BAlN2 (P-4m2) by PBE → V/N 8.2 Å^3/atom
orthorhombic LaNiGa2 (Cmmm, No. 65), P = 12 GPa by LDA → V/N 17.0 Å^3/atom
As, 2D sheet, +1% in-plane uniaxial strain perpendicular to the shortest lattice vector by PBEsol → EA 3.86 eV
trigonal Al4TeSeS2 (P3m1, No. 156) by PBE+D3(BJ) (remark: doubtful: the gap is so narrow that the bands may be inverted) → reciprocal of the direction-averaged inverse hole effective mass 0.306 m_e
hexagonal LiPbSi (P6_3/mmc, No. 194), same cell size and shape as LiPbGe by r2SCAN → lowest zone-centre optic mode frequency (negative when imaginary) 41.97 cm^-1
rhombohedral NaBiHf2O6 (R3, No. 146), P = 4 GPa by LDA → electron effective mass 0.54 m_e
trigonal Mo2SSe2Te (P3m1, No. 156) by PBE0 → calculated E_g 1.56 eV
Si3Sn (Cm) by PBEsol → calculated E_g 0.00 eV
cubic LiMn3Ni4O12 (Im-3, No. 204) by r2SCAN → net magnetization 0.70 μB per atom
HfTiTaN3 (P3m1) by r2SCAN → near-Fermi-level density of states (DOS, window half-width ≈ 0.2 eV) 0.360 states/eV per atom
trigonal Si3P4 (P31c, No. 159) by PET-MAD-S 1.6 (machine-learned potential) (remark: without LO-TO splitting) → highest-frequency Γ mode without LO–TO splitting 532 cm^-1 [measured: Si3P4 (P-43m): highest zone-centre phonon 494 cm⁻¹ (nanostructure, infrared absorption)]
Au2ZnSiSe4 (I-4) by optB88-vdW → formation energy per atom -0.21 eV atom⁻¹
rhombohedral Lu2InGaO6 (R3, No. 146) by PBEsol (remark: doubtful) → reciprocal of the direction-averaged inverse hole effective mass 3.103 m_e
orthorhombic Hf2Ti3N5 (Immm, No. 71), biaxially strained by -0.8% in the (001) plane by PBEsol → V/N 10.1 Å^3/atom
Pb2HfTiO6 (P4mm) by B3LYP → calculated E_g 4.06 eV
rhombohedral Sb2Se2Te (R-3m, No. 166), biaxially strained by +2% in the (0001) plane by PBE+D3 (remark: without LO-TO splitting) → highest-frequency Γ mode without LO–TO splitting 182 cm^-1